First-principles data

Sr4Sb2O (I4mm) by r2SCAN → volume 31 Å³/atom
GeSi10C (P3m1), -3% equibiaxial strain in (0001) by r2SCAN → strain normal to the (0001) plane 1.239 %
Ta3In (P4/mmm) by HSE06 → elastic constant C13 122.2 GPa, elastic constant C33 236.8 GPa, elastic constant C44 107.2 GPa, Poisson's ratio (Hill average) 0.285, longitudinal speed of sound in a polycrystal 4.423 km/s, transverse speed of sound in a polycrystal 2.426 km/s
MgFeNi2C (P4/mmm) by PBEsol (remark: without LO-TO splitting) → top optical phonon 619 cm-1
BaGeAs (P-6m2) by PBEsol+D3(BJ) → volume 27 Å³/atom
BaSrCd4Ag2Zn2 (Amm2) by PBEsol → volume 24 Å³/atom
HfAuLi2 (F-43m), on the lattice of HfAuZn2 by r2SCAN (remark: without LO-TO splitting) → top optical phonon 397 cm-1
Li2ScBO4 (I-4) by optPBE-vdW → energy of formation -2.8 eV/atom
Ga2SSe2 (I41md) by r2SCAN+D4 → mean electronic relative permittivity 5.129, long-wavelength refractive index (mean over directions) 2.265, birefringence (extraordinary less ordinary index) -0.044
BaMgCu2P2 (P-3m1), -0.5% equibiaxial strain in (11-20) by r2SCAN → strain normal to the (11-20) plane 0.271 %
ZnO (F-43m), +1.2% uniaxial strain along [001] by QSGW → calculated band gap 3.8 eV; vs measured: unstrained ZnO (zinc blende, F-43m): band gap = 3.27 eV
Sc3Zn4Si2 (P-62m) by r2SCAN → calculated band gap 0.0 eV
Pd5Ag3 (Cmmm), +0.8% uniaxial strain along [010] by HISS → volume 16 Å³/atom
LaTaO4 (Cmc21) by HSE06 → volume 14 Å³/atom; vs measured: volume = 13.63 Å³/atom (diffraction)
Li2MgSiSe3S (P1) by PET-OMAD-S (machine-learned potential) → energy of formation -1.0 eV/atom
WTaMoRu (P4mm) by PBEsol → density of states within about 0.2 eV of the Fermi level 0.681 states/eV per atom, mean Fermi velocity 3.670 10⁵ m/s, shear modulus (Hill average) 119.9 GPa, Young's modulus (Hill average) 315.3 GPa, elastic constant C11 441.6 GPa, elastic constant C12 219.7 GPa
Sc2ZrN3 (I4/mmm) by r2SCAN → density 5.332 g/cm³, mean distance to the nearest neighbour 2.238 Å, lattice constant a 3.204 Å, lattice constant c 13.54 Å, mean distance from the Zr site to its 6 nearest neighbours 2.261 Å
K3GeSe3 (C2/m), -2.4% equibiaxial strain in (010) by r2SCAN → volume 31 Å³/atom
Nb5Hf (C2/m), -1.5% uniaxial deformation along [100] by PET-OMat-S (machine-learned potential) → volume 19 Å³/atom
Sc3HfN4 (Cmmm) by HSE06 (remark: without LO-TO splitting) → top optical phonon 649 cm-1
TlBr2I (C2/m) by LDA → energy of formation -0.7 eV/atom
Na2MgSnSe4 (I-4), pressurized to 2 GPa by r2SCAN+D3(BJ)-ATM → volume 26 Å³/atom
LiAgGa2Te4 (I-4), +1.2% uniaxial deformation along [110] by PBEsol+D3(BJ) → calculated band gap 1.0 eV
Ca2In4SO7 (R3m) by PBEsol → energy of formation -1.9 eV/atom